Computed values

1. AgAlTe₂ (silver aluminum telluride) (I-42d, #122), temperature: 300: PBEsol lattice thermal conductivity in its best direction at 300 K by the Boltzmann equation in PBEsol 2.22 W/(m K), mean lattice thermal conductivity with one isotope of each element at 300 K by the Boltzmann equation in PBEsol 2.17 W/(m K), share of the heat-carrying phonons' scattering that is by four-phonon collisions at 300 K by the Boltzmann equation in PBEsol 25.0 %, free path beyond which half of the heat is carried at 300 K by the Boltzmann equation in PBEsol 87.1 nm, lattice thermal conductivity along a at 300 K by the Boltzmann equation in PBEsol 2.22 W/(m K), lattice thermal conductivity along b at 300 K by the Boltzmann equation in PBEsol 2.22 W/(m K)
2. Na₂ZnSiTe₄ (I-42m, #121), temperature: 300: PBEsol lattice thermal conductivity in its best direction at 300 K by the Boltzmann equation in PBEsol 1.20 W/(m K), mean lattice thermal conductivity with one isotope of each element at 300 K by the Boltzmann equation in PBEsol 0.72 W/(m K), share of the heat-carrying phonons' scattering that is by four-phonon collisions at 300 K by the Boltzmann equation in PBEsol 20.0 %, free path beyond which half of the heat is carried at 300 K by the Boltzmann equation in PBEsol 6.7 nm, lattice thermal conductivity along a at 300 K by the Boltzmann equation in PBEsol 0.46 W/(m K), lattice thermal conductivity along b at 300 K by the Boltzmann equation in PBEsol 0.46 W/(m K)
3. AgInTeSe (I2₁2₁2₁, #24), temperature: 300: PBEsol (remark: without scattering by electrons) lattice thermal conductivity in its best direction at 300 K by the Boltzmann equation in PBEsol 1.39 W/(m K), mean lattice thermal conductivity with one isotope of each element at 300 K by the Boltzmann equation in PBEsol 1.36 W/(m K), lattice thermal conductivity along a at 300 K by the Boltzmann equation in PBEsol 1.36 W/(m K), lattice thermal conductivity along b at 300 K by the Boltzmann equation in PBEsol 1.39 W/(m K), lattice thermal conductivity along c at 300 K by the Boltzmann equation in PBEsol 1.33 W/(m K)
4. cotunnite hafnium oxide (Pnma, #62), temperature: 300: PBEsol lattice thermal conductivity in its best direction at 300 K by the Boltzmann equation in PBEsol 8.87 W/(m K), mean lattice thermal conductivity with one isotope of each element at 300 K by the Boltzmann equation in PBEsol 8.01 W/(m K), share of the heat-carrying phonons' scattering that is by four-phonon collisions at 300 K by the Boltzmann equation in PBEsol 10.0 %, free path beyond which half of the heat is carried at 300 K by the Boltzmann equation in PBEsol 12.5 nm, lattice thermal conductivity along a at 300 K by the Boltzmann equation in PBEsol 8.49 W/(m K), lattice thermal conductivity along b at 300 K by the Boltzmann equation in PBEsol 8.87 W/(m K) [measured: HfO2 (phase not stated): thermal conductivity 1.14 W/(m K) (298 to 698 K)]
5. wurtzite CdS (P63mc), temperature: 300: PBEsol lattice thermal conductivity in its best direction at 300 K by the Boltzmann equation in PBEsol 13.52 W/(m K), mean lattice thermal conductivity with one isotope of each element at 300 K by the Boltzmann equation in PBEsol 13.25 W/(m K), share of the heat-carrying phonons' scattering that is by four-phonon collisions at 300 K by the Boltzmann equation in PBEsol 37.4 %, free path beyond which half of the heat is carried at 300 K by the Boltzmann equation in PBEsol 140.9 nm, lattice thermal conductivity along a at 300 K by the Boltzmann equation in PBEsol 12.31 W/(m K), lattice thermal conductivity along b at 300 K by the Boltzmann equation in PBEsol 12.31 W/(m K) [measured: thermal conductivity 14 W/(m K) (greenockite, in the basal plane)]
6. tetragonal lead titanate, temperature: 300: PBEsol lattice thermal conductivity in its best direction at 300 K by the Boltzmann equation in PBEsol 5.50 W/(m K), mean lattice thermal conductivity with one isotope of each element at 300 K by the Boltzmann equation in PBEsol 4.76 W/(m K), share of the heat-carrying phonons' scattering that is by four-phonon collisions at 300 K by the Boltzmann equation in PBEsol 17.5 %, free path beyond which half of the heat is carried at 300 K by the Boltzmann equation in PBEsol 12.4 nm, lattice thermal conductivity along a at 300 K by the Boltzmann equation in PBEsol 5.50 W/(m K), lattice thermal conductivity along b at 300 K by the Boltzmann equation in PBEsol 5.50 W/(m K) [measured: thermal conductivity 2 W/(m K) (single crystal)]
7. ordered Mg₀.₅Cd₀.₅SnP₂ (I-4, #82), temperature: 300: PBEsol lattice thermal conductivity in its best direction at 300 K by the Boltzmann equation in PBEsol 12.78 W/(m K), mean lattice thermal conductivity with one isotope of each element at 300 K by the Boltzmann equation in PBEsol 13.37 W/(m K), share of the heat-carrying phonons' scattering that is by four-phonon collisions at 300 K by the Boltzmann equation in PBEsol 16.4 %, free path beyond which half of the heat is carried at 300 K by the Boltzmann equation in PBEsol 288.6 nm, lattice thermal conductivity along a at 300 K by the Boltzmann equation in PBEsol 12.78 W/(m K), lattice thermal conductivity along b at 300 K by the Boltzmann equation in PBEsol 12.78 W/(m K)
8. ordered CdSe₀.₇₅S₀.₂₅ (Pmn2₁, #31), temperature: 300: PBEsol lattice thermal conductivity in its best direction at 300 K by the Boltzmann equation in PBEsol 6.84 W/(m K), mean lattice thermal conductivity with one isotope of each element at 300 K by the Boltzmann equation in PBEsol 6.31 W/(m K), share of the heat-carrying phonons' scattering that is by four-phonon collisions at 300 K by the Boltzmann equation in PBEsol 42.0 %, free path beyond which half of the heat is carried at 300 K by the Boltzmann equation in PBEsol 251.7 nm, lattice thermal conductivity along a at 300 K by the Boltzmann equation in PBEsol 5.67 W/(m K), lattice thermal conductivity along b at 300 K by the Boltzmann equation in PBEsol 6.12 W/(m K)
9. MgVO₃ (Cmcm, #63), temperature: 300: PBEsol (remark: without scattering by spins) lattice thermal conductivity in its best direction at 300 K by the Boltzmann equation in PBEsol 11.77 W/(m K), mean lattice thermal conductivity with one isotope of each element at 300 K by the Boltzmann equation in PBEsol 10.68 W/(m K), lattice thermal conductivity along a at 300 K by the Boltzmann equation in PBEsol 11.77 W/(m K), lattice thermal conductivity along b at 300 K by the Boltzmann equation in PBEsol 9.09 W/(m K), lattice thermal conductivity along c at 300 K by the Boltzmann equation in PBEsol 11.01 W/(m K)
10. ordered Mg₀.₅Zn₀.₅Te (P-4m2, #115), temperature: 300: PBEsol lattice thermal conductivity in its best direction at 300 K by the Boltzmann equation in PBEsol 10.34 W/(m K), mean lattice thermal conductivity with one isotope of each element at 300 K by the Boltzmann equation in PBEsol 9.97 W/(m K), share of the heat-carrying phonons' scattering that is by four-phonon collisions at 300 K by the Boltzmann equation in PBEsol 24.3 %, free path beyond which half of the heat is carried at 300 K by the Boltzmann equation in PBEsol 210.8 nm, lattice thermal conductivity along a at 300 K by the Boltzmann equation in PBEsol 10.34 W/(m K), lattice thermal conductivity along b at 300 K by the Boltzmann equation in PBEsol 10.34 W/(m K)
11. Ta₂O₅ (tantalum pentoxide) (Pmmn, #59), temperature: 300, grain: 20: PBEsol lattice thermal conductivity in its best direction at 300 K by the Boltzmann equation in PBEsol 16.29 W/(m K), mean lattice thermal conductivity with one isotope of each element at 300 K by the Boltzmann equation in PBEsol 9.67 W/(m K), share of the heat-carrying phonons' scattering that is by four-phonon collisions at 300 K by the Boltzmann equation in PBEsol 12.6 %, free path beyond which half of the heat is carried at 300 K by the Boltzmann equation in PBEsol 11.9 nm, lattice thermal conductivity along a at 300 K by the Boltzmann equation in PBEsol 8.44 W/(m K), lattice thermal conductivity along b at 300 K by the Boltzmann equation in PBEsol 4.25 W/(m K) [measured: Ta2O5 (phase not stated): thermal conductivity 0.2 W/(m K) (thin film coating, photothermal displacement)]
12. zinc-blende gallium arsenide (F-43m, #216), temperature: 300: PBEsol lattice thermal conductivity in its best direction at 300 K by the Boltzmann equation in PBEsol 38.04 W/(m K), mean lattice thermal conductivity with one isotope of each element at 300 K by the Boltzmann equation in PBEsol 38.73 W/(m K), share of the heat-carrying phonons' scattering that is by four-phonon collisions at 300 K by the Boltzmann equation in PBEsol 12.0 %, free path beyond which half of the heat is carried at 300 K by the Boltzmann equation in PBEsol 246.4 nm, lattice thermal conductivity along a at 300 K by the Boltzmann equation in PBEsol 38.04 W/(m K), lattice thermal conductivity along b at 300 K by the Boltzmann equation in PBEsol 38.04 W/(m K) [measured: thermal conductivity 0.46 W/(cm K), or 46 W/(m K) (300 K)]
13. half-Heusler titanium nickel tin, temperature: 300, grain: 20: PBEsol lattice thermal conductivity in its best direction at 300 K by the Boltzmann equation in PBEsol 17.34 W/(m K), mean lattice thermal conductivity with one isotope of each element at 300 K by the Boltzmann equation in PBEsol 18.25 W/(m K), share of the heat-carrying phonons' scattering that is by four-phonon collisions at 300 K by the Boltzmann equation in PBEsol 4.0 %, free path beyond which half of the heat is carried at 300 K by the Boltzmann equation in PBEsol 96.7 nm, lattice thermal conductivity along a at 300 K by the Boltzmann equation in PBEsol 17.34 W/(m K), lattice thermal conductivity along b at 300 K by the Boltzmann equation in PBEsol 17.34 W/(m K) [measured: thermal conductivity 6.9 W/(m K) (half-Heusler, 298 K, lattice part, as cast, electronic part subtracted by Wiedemann-Franz)]
14. SrPd3O6 (Cmmm), temperature: 300: PBEsol (remark: without scattering by electrons) lattice thermal conductivity in its best direction at 300 K by the Boltzmann equation in PBEsol 29.83 W/(m K), mean lattice thermal conductivity with one isotope of each element at 300 K by the Boltzmann equation in PBEsol 29.42 W/(m K), lattice thermal conductivity along a at 300 K by the Boltzmann equation in PBEsol 29.83 W/(m K), lattice thermal conductivity along b at 300 K by the Boltzmann equation in PBEsol 27.11 W/(m K), lattice thermal conductivity along c at 300 K by the Boltzmann equation in PBEsol 28.62 W/(m K)
15. Hg₂BeTe₃ (Cmc2₁, #36), temperature: 300: PBEsol lattice thermal conductivity in its best direction at 300 K by the Boltzmann equation in PBEsol 1.36 W/(m K), mean lattice thermal conductivity with one isotope of each element at 300 K by the Boltzmann equation in PBEsol 1.20 W/(m K), share of the heat-carrying phonons' scattering that is by four-phonon collisions at 300 K by the Boltzmann equation in PBEsol 28.9 %, free path beyond which half of the heat is carried at 300 K by the Boltzmann equation in PBEsol 97.2 nm, lattice thermal conductivity along a at 300 K by the Boltzmann equation in PBEsol 1.06 W/(m K), lattice thermal conductivity along b at 300 K by the Boltzmann equation in PBEsol 1.18 W/(m K)
16. YAgTe₂ (P-42₁m, #113), temperature: 300: PBEsol lattice thermal conductivity in its best direction at 300 K by the Boltzmann equation in PBEsol 1.25 W/(m K), mean lattice thermal conductivity with one isotope of each element at 300 K by the Boltzmann equation in PBEsol 1.24 W/(m K), share of the heat-carrying phonons' scattering that is by four-phonon collisions at 300 K by the Boltzmann equation in PBEsol 11.7 %, free path beyond which half of the heat is carried at 300 K by the Boltzmann equation in PBEsol 19.2 nm, lattice thermal conductivity along a at 300 K by the Boltzmann equation in PBEsol 1.23 W/(m K), lattice thermal conductivity along b at 300 K by the Boltzmann equation in PBEsol 1.23 W/(m K)
17. MgHg₂Te₃ (Cc, #9), temperature: 300: PBEsol lattice thermal conductivity in its best direction at 300 K by the Boltzmann equation in PBEsol 0.81 W/(m K), mean lattice thermal conductivity with one isotope of each element at 300 K by the Boltzmann equation in PBEsol 0.72 W/(m K), share of the heat-carrying phonons' scattering that is by four-phonon collisions at 300 K by the Boltzmann equation in PBEsol 34.4 %, free path beyond which half of the heat is carried at 300 K by the Boltzmann equation in PBEsol 63.8 nm, lattice thermal conductivity along a at 300 K by the Boltzmann equation in PBEsol 0.78 W/(m K), lattice thermal conductivity along b at 300 K by the Boltzmann equation in PBEsol 0.59 W/(m K)
18. ordered Ga₀.₅Al₀.₅P (P-4m2, #115), temperature: 300, grain: 20: PBEsol lattice thermal conductivity in its best direction at 300 K by the Boltzmann equation in PBEsol 49.41 W/(m K), mean lattice thermal conductivity with one isotope of each element at 300 K by the Boltzmann equation in PBEsol 47.17 W/(m K), share of the heat-carrying phonons' scattering that is by four-phonon collisions at 300 K by the Boltzmann equation in PBEsol 7.1 %, free path beyond which half of the heat is carried at 300 K by the Boltzmann equation in PBEsol 484.7 nm, lattice thermal conductivity along a at 300 K by the Boltzmann equation in PBEsol 49.41 W/(m K), lattice thermal conductivity along b at 300 K by the Boltzmann equation in PBEsol 49.41 W/(m K)
19. CeTh3O8 (R-3m), temperature: 300, grain: 20: PBEsol lattice thermal conductivity in its best direction at 300 K by the Boltzmann equation in PBEsol 11.83 W/(m K), mean lattice thermal conductivity with one isotope of each element at 300 K by the Boltzmann equation in PBEsol 11.30 W/(m K), share of the heat-carrying phonons' scattering that is by four-phonon collisions at 300 K by the Boltzmann equation in PBEsol 3.3 %, free path beyond which half of the heat is carried at 300 K by the Boltzmann equation in PBEsol 33.0 nm, lattice thermal conductivity along a at 300 K by the Boltzmann equation in PBEsol 11.83 W/(m K), lattice thermal conductivity along b at 300 K by the Boltzmann equation in PBEsol 11.83 W/(m K)
20. AgCuCdSiTe₄ (I-4, #82), temperature: 300: PBEsol lattice thermal conductivity in its best direction at 300 K by the Boltzmann equation in PBEsol 2.56 W/(m K), mean lattice thermal conductivity with one isotope of each element at 300 K by the Boltzmann equation in PBEsol 2.47 W/(m K), share of the heat-carrying phonons' scattering that is by four-phonon collisions at 300 K by the Boltzmann equation in PBEsol 21.1 %, free path beyond which half of the heat is carried at 300 K by the Boltzmann equation in PBEsol 110.3 nm, lattice thermal conductivity along a at 300 K by the Boltzmann equation in PBEsol 2.56 W/(m K), lattice thermal conductivity along b at 300 K by the Boltzmann equation in PBEsol 2.56 W/(m K)
21. CuZn₂InSe₄ (I-42m, #121), temperature: 300: PBEsol lattice thermal conductivity in its best direction at 300 K by the Boltzmann equation in PBEsol 9.31 W/(m K), mean lattice thermal conductivity with one isotope of each element at 300 K by the Boltzmann equation in PBEsol 9.40 W/(m K), share of the heat-carrying phonons' scattering that is by four-phonon collisions at 300 K by the Boltzmann equation in PBEsol 16.2 %, free path beyond which half of the heat is carried at 300 K by the Boltzmann equation in PBEsol 153.6 nm, lattice thermal conductivity along a at 300 K by the Boltzmann equation in PBEsol 9.31 W/(m K), lattice thermal conductivity along b at 300 K by the Boltzmann equation in PBEsol 9.31 W/(m K)
22. Ca₂GeO₄ (calcium orthogermanate) (Pnma, #62), temperature: 300: PBEsol lattice thermal conductivity in its best direction at 300 K by the Boltzmann equation in PBEsol 7.12 W/(m K), mean lattice thermal conductivity with one isotope of each element at 300 K by the Boltzmann equation in PBEsol 6.34 W/(m K), share of the heat-carrying phonons' scattering that is by four-phonon collisions at 300 K by the Boltzmann equation in PBEsol 3.8 %, free path beyond which half of the heat is carried at 300 K by the Boltzmann equation in PBEsol 43.5 nm, lattice thermal conductivity along a at 300 K by the Boltzmann equation in PBEsol 4.57 W/(m K), lattice thermal conductivity along b at 300 K by the Boltzmann equation in PBEsol 7.01 W/(m K) [measured: Ca2GeO4 (cunyite, Pnma): thermal conductivity 0.03 W/(cm K) (298 K, Cr4+-doped laser crystal)]
23. HoOF (R-3m), temperature: 300: PBEsol lattice thermal conductivity in its best direction at 300 K by the Boltzmann equation in PBEsol 6.79 W/(m K), mean lattice thermal conductivity with one isotope of each element at 300 K by the Boltzmann equation in PBEsol 6.01 W/(m K), share of the heat-carrying phonons' scattering that is by four-phonon collisions at 300 K by the Boltzmann equation in PBEsol 6.0 %, free path beyond which half of the heat is carried at 300 K by the Boltzmann equation in PBEsol 21.5 nm, lattice thermal conductivity along a at 300 K by the Boltzmann equation in PBEsol 6.79 W/(m K), lattice thermal conductivity along b at 300 K by the Boltzmann equation in PBEsol 6.79 W/(m K)
24. ordered In₀.₅Al₀.₅Sb (P-4m2, #115), temperature: 300: PBEsol lattice thermal conductivity in its best direction at 300 K by the Boltzmann equation in PBEsol 13.93 W/(m K), mean lattice thermal conductivity with one isotope of each element at 300 K by the Boltzmann equation in PBEsol 13.22 W/(m K), share of the heat-carrying phonons' scattering that is by four-phonon collisions at 300 K by the Boltzmann equation in PBEsol 19.6 %, free path beyond which half of the heat is carried at 300 K by the Boltzmann equation in PBEsol 304.9 nm, lattice thermal conductivity along a at 300 K by the Boltzmann equation in PBEsol 13.93 W/(m K), lattice thermal conductivity along b at 300 K by the Boltzmann equation in PBEsol 13.93 W/(m K)
25. Lu₃Sb₅O₁₂ (I-43m, #217), temperature: 300, grain: 20: PBEsol lattice thermal conductivity in its best direction at 300 K by the Boltzmann equation in PBEsol 1.22 W/(m K), mean lattice thermal conductivity with one isotope of each element at 300 K by the Boltzmann equation in PBEsol 1.26 W/(m K), share of the heat-carrying phonons' scattering that is by four-phonon collisions at 300 K by the Boltzmann equation in PBEsol 13.6 %, free path beyond which half of the heat is carried at 300 K by the Boltzmann equation in PBEsol 21.0 nm, lattice thermal conductivity along a at 300 K by the Boltzmann equation in PBEsol 1.22 W/(m K), lattice thermal conductivity along b at 300 K by the Boltzmann equation in PBEsol 1.22 W/(m K)
26. AlGeO₃ (P-31m, #162), temperature: 300: PBEsol lattice thermal conductivity in its best direction at 300 K by the Boltzmann equation in PBEsol 45.16 W/(m K), mean lattice thermal conductivity with one isotope of each element at 300 K by the Boltzmann equation in PBEsol 40.99 W/(m K), share of the heat-carrying phonons' scattering that is by four-phonon collisions at 300 K by the Boltzmann equation in PBEsol 2.1 %, free path beyond which half of the heat is carried at 300 K by the Boltzmann equation in PBEsol 192.6 nm, lattice thermal conductivity along a at 300 K by the Boltzmann equation in PBEsol 45.16 W/(m K), lattice thermal conductivity along b at 300 K by the Boltzmann equation in PBEsol 45.16 W/(m K)
27. Sc3CrO6 (R-3), temperature: 300, grain: 20: PBEsol (remark: without scattering by spins) lattice thermal conductivity in its best direction at 300 K by the Boltzmann equation in PBEsol 17.69 W/(m K), mean lattice thermal conductivity with one isotope of each element at 300 K by the Boltzmann equation in PBEsol 17.05 W/(m K), lattice thermal conductivity along a at 300 K by the Boltzmann equation in PBEsol 17.69 W/(m K), lattice thermal conductivity along b at 300 K by the Boltzmann equation in PBEsol 17.69 W/(m K), lattice thermal conductivity along c at 300 K by the Boltzmann equation in PBEsol 15.70 W/(m K)
28. ordered CuGaTe₁.₅S₀.₅ (C2, #5), temperature: 300: PBEsol lattice thermal conductivity in its best direction at 300 K by the Boltzmann equation in PBEsol 8.46 W/(m K), mean lattice thermal conductivity with one isotope of each element at 300 K by the Boltzmann equation in PBEsol 8.43 W/(m K), share of the heat-carrying phonons' scattering that is by four-phonon collisions at 300 K by the Boltzmann equation in PBEsol 15.8 %, free path beyond which half of the heat is carried at 300 K by the Boltzmann equation in PBEsol 118.6 nm, lattice thermal conductivity along a at 300 K by the Boltzmann equation in PBEsol 8.45 W/(m K), lattice thermal conductivity along b at 300 K by the Boltzmann equation in PBEsol 8.19 W/(m K)
29. tetragonal zircon bismuth vanadate, temperature: 300, grain: 20: PBEsol lattice thermal conductivity in its best direction at 300 K by the Boltzmann equation in PBEsol 3.00 W/(m K), mean lattice thermal conductivity with one isotope of each element at 300 K by the Boltzmann equation in PBEsol 2.32 W/(m K), share of the heat-carrying phonons' scattering that is by four-phonon collisions at 300 K by the Boltzmann equation in PBEsol 15.1 %, free path beyond which half of the heat is carried at 300 K by the Boltzmann equation in PBEsol 11.2 nm, lattice thermal conductivity along a at 300 K by the Boltzmann equation in PBEsol 1.97 W/(m K), lattice thermal conductivity along b at 300 K by the Boltzmann equation in PBEsol 1.97 W/(m K) [measured: BiVO4 (C2/c): thermal conductivity 1.74 W/(m K) (polycrystal, 96% dense, 295 K, laser flash diffusivity with DSC heat capacity)]
30. Ag₂MgSiTe₄ (I-4, #82), temperature: 300: PBEsol lattice thermal conductivity in its best direction at 300 K by the Boltzmann equation in PBEsol 1.05 W/(m K), mean lattice thermal conductivity with one isotope of each element at 300 K by the Boltzmann equation in PBEsol 1.04 W/(m K), share of the heat-carrying phonons' scattering that is by four-phonon collisions at 300 K by the Boltzmann equation in PBEsol 24.8 %, free path beyond which half of the heat is carried at 300 K by the Boltzmann equation in PBEsol 42.7 nm, lattice thermal conductivity along a at 300 K by the Boltzmann equation in PBEsol 1.05 W/(m K), lattice thermal conductivity along b at 300 K by the Boltzmann equation in PBEsol 1.05 W/(m K)
31. zinc-blende beryllium selenide, temperature: 300: PBEsol lattice thermal conductivity in its best direction at 300 K by the Boltzmann equation in PBEsol 110.18 W/(m K), mean lattice thermal conductivity with one isotope of each element at 300 K by the Boltzmann equation in PBEsol 266.29 W/(m K), share of the heat-carrying phonons' scattering that is by four-phonon collisions at 300 K by the Boltzmann equation in PBEsol 9.3 %, free path beyond which half of the heat is carried at 300 K by the Boltzmann equation in PBEsol 151.9 nm, lattice thermal conductivity along a at 300 K by the Boltzmann equation in PBEsol 110.18 W/(m K), lattice thermal conductivity along b at 300 K by the Boltzmann equation in PBEsol 110.18 W/(m K)
32. wurtzite-derived Mg₂PN₃, temperature: 300, grain: 20: PBEsol lattice thermal conductivity in its best direction at 300 K by the Boltzmann equation in PBEsol 29.59 W/(m K), mean lattice thermal conductivity with one isotope of each element at 300 K by the Boltzmann equation in PBEsol 26.21 W/(m K), share of the heat-carrying phonons' scattering that is by four-phonon collisions at 300 K by the Boltzmann equation in PBEsol 5.4 %, free path beyond which half of the heat is carried at 300 K by the Boltzmann equation in PBEsol 96.9 nm, lattice thermal conductivity along a at 300 K by the Boltzmann equation in PBEsol 20.86 W/(m K), lattice thermal conductivity along b at 300 K by the Boltzmann equation in PBEsol 26.36 W/(m K)